{"compound": "SnTa4C2Se", "space_group": "#187", "method": "PBEsol", "electronic DOS in a window of about ±0.2 eV centered on the Fermi energy [states/eV per atom]": 0.356}
{"compound": "Ag2V3", "space_group": "#139", "system": "in the Ti3Ag2 lattice", "method": "r2SCAN", "bulk modulus B [GPa]": 56}
{"compound": "WY2", "space_group": "#139", "system": "external pressure of 4 GPa", "method": "TM", "volume per atom [Å3/atom]": 24.2}
{"compound": "Cu3RuMg4", "space_group": "#123", "system": "in the Mg4RuAg3 lattice", "method": "BEEF-vdW", "electronic DOS in a window of about ±0.2 eV centered on the Fermi energy [states/eV per atom]": 0.665}
{"compound": "C10H8Br2F2Sb2Pt", "space_group": "#2", "system": "biaxial ε_∥ = -1%, (100) plane", "method": "HSE06+D3", "calculated energy band gap [eV]": 0.95}
{"compound": "BaNiO3-type TiBaSe3", "system": "under uniaxial strain of -2% in the [0001] direction", "method": "rMS-RPBEl", "volume per atom [Å3/atom]": 26.7}
{"compound": "B2 AlIr", "space_group": "#221", "method": "RPA@PBEsol", "remark": "doubtful: it includes the strain energy of another functional's geometry", "formation energy from the elements [eV per atom]": -0.95, "measured": "formation enthalpy = -185 kJ/mol, or -0.961 eV per atom (give or take 0.018, by direct synthesis calorimetry)"}
{"compound": "SnPt2U", "space_group": "#194", "system": "biaxial ε_∥ = +1.6%, (0001) plane", "method": "HSE06", "remark": "doubtful", "ΔE vs. the undeformed cell [meV/atom]": 4.059, "average in-plane stress (tensile positive) [GPa]": 2.109}
{"compound": "Sc8AsP3S4", "space_group": "R-3m", "method": "r2SCAN", "volume per atom [Å3/atom]": 18.5}
{"compound": "AlHf4C3", "space_group": "#194", "system": "biaxial ε_∥ = +1%, (11-20) plane", "method": "PBEsol", "electronic DOS in a window of about ±0.4 eV centered on the Fermi energy [states/eV per atom]": 0.229, "ΔE vs. the undeformed cell [meV/atom]": 3.152, "average in-plane stress (tensile positive) [GPa]": 3.846}
{"compound": "BiYLa2Te2", "space_group": "#44", "system": "under uniaxial strain of +2.4% in the [001] direction", "method": "HSE06", "calculated energy band gap [eV]": 0.00}
{"compound": "CsCl-type SrO", "system": "external pressure of 10 GPa", "method": "rSCAN", "remark": "doubtful", "hole effective mass m_h* harmonically averaged over directions [m₀]": 0.811}
{"compound": "C22H8S6", "space_group": "P-1", "system": "at 1 GPa", "method": "rVV10", "remark": "doubtful: two programs disagree under rVV10", "average electron effective mass [m₀]": 7.52}
{"compound": "Zr4Ti2TaBi", "space_group": "Amm2", "method": "PBEsol", "formation energy from the elements [eV per atom]": -0.02}
{"compound": "NiIrGe2", "space_group": "P21/c", "method": "PET-OMat-S (machine-learned potential)", "volume per atom [Å3/atom]": 14.8}
{"compound": "Co5Cu", "space_group": "#65", "method": "optB88-vdW", "total magnetic moment per atom [μ_B/atom]": 1.34}
{"compound": "LaFe2Si", "space_group": "P63/mmc", "method": "HSE06", "remark": "doubtful: the cell isn't fully relaxed", "calculated energy band gap [eV]": 0.00}
{"compound": "Ca3Ti2O7", "space_group": "Cmc21", "system": "at 5 GPa", "method": "r2SCAN", "calculated minimum vertical band gap [eV]": 2.967, "measured": "Ca3Ti2O7 (Cmc21) at ambient pressure: band gap = 3.94 eV (single crystal, 300 K, optical absorption)"}
{"compound": "post-perovskite Fe2O3", "space_group": "Cmcm", "system": "-2.4% biaxial strain in the (001) plane", "method": "rMS-RPBEl", "calculated energy band gap [eV]": 0.00, "measured": "Fe2O3 (α): band gap = 2.1 eV (approximate, n-type)"}
{"compound": "SnLa2BaO6", "space_group": "#123", "method": "r2SCAN", "volume per atom [Å3/atom]": 18.6}
{"compound": "Bi2Ag6SC4O16", "space_group": "#203", "method": "rev-vdW-DF2", "calculated energy band gap [eV]": 0.00}
{"compound": "Pt5Gd2Si2", "space_group": "#123", "method": "PBEsol", "remark": "without LO-TO splitting", "highest-frequency Γ mode without LO–TO splitting [cm⁻¹]": 441}
{"compound": "AlNa2H5", "space_group": "#123", "method": "HSE06", "average electron effective mass [m₀]": 0.44}
{"compound": "CoZnO2", "space_group": "#47", "method": "EV93", "total magnetic moment per atom [μ_B/atom]": 0.00}